Simulation summary

With PBEsol, we obtain for SnGeSeTe (space group R3m) (-1% biaxial strain in the (10-10) plane) an atomic volume of 26.0 Å3/atom.
With rev-vdW-DF2, we obtain for SnCaBr4 (space group C2/m) an atomic volume of 33.2 Å3/atom.
With r2SCAN, we obtain for Zn3Cd3TeS3Se2 (space group Cm) an atomic volume of 24.9 Å3/atom.
With PBEsol, we obtain for orthorhombic YbFO an atomic volume of 10.2 Å3/atom. In experiments on it, the volume is 11.01 Å³/atom (diffraction).
With r2SCAN, we obtain for CuGePSe (space group R3m) (-0.75% (10-10) biaxial strain) an atomic volume of 20.2 Å3/atom.
With SevenNet-0 (machine-learned potential), we obtain for Al12Rh3Ir (space group Imm2) an atomic volume of 15.6 Å3/atom.
Calculations on W2Ta3Ni (space group P4/mmm) with LDA yield an atomic volume of 15.4 Å3/atom.
Calculations on Ga7N2As3Sb2 (space group R3m) (under an applied pressure of 2 GPa) with PET-OMAD-S (machine-learned potential) yield an atomic volume of 20.2 Å3/atom.
Calculations on C13H10N4O5 (space group C2) with MACE-MPA-0+D3(BJ) (machine-learned potential) yield an atomic volume of 10.2 Å3/atom. In experiments on it, the volume is 9.89 Å³/atom (120 K, diffraction).
Calculations on Ti4CaSrO10 (space group P1) (-1% (100) biaxial strain) with PBEsol yield an atomic volume of 12.7 Å3/atom.
With r2SCAN+D3(BJ), we obtain for C16H6N4O4 (space group P21) (at 3 GPa) an atomic volume of 9.3 Å3/atom. Experimentally, C16H6N4O4 (P21) at ambient pressure has a volume of 10.83 Å³/atom (100 K, diffraction).
With PBEsol, we obtain for ordered Zr0.5Ti0.5Ir3 (space group Fm-3m) (-1.6% [001] uniaxial strain) an atomic volume of 14.6 Å3/atom.
With BEEF-vdW, we obtain for MoTi2C2 (space group P-6m2) an atomic volume of 12.2 Å3/atom.
With PBEsol, we obtain for NiW3Ta2 (space group C2) (under an applied pressure of 8 GPa) an atomic volume of 15.3 Å3/atom.
Calculations on PoCl2 (space group Fm-3m) with PBEsol yield an atomic volume of 27.7 Å3/atom. In experiments on PoCl2 (Pmmm), the volume is 23.77 Å³/atom (diffraction).
Calculations on C7H4Br2S (space group P21/m) with HSE06+D3(BJ) yield an atomic volume of 13.9 Å3/atom.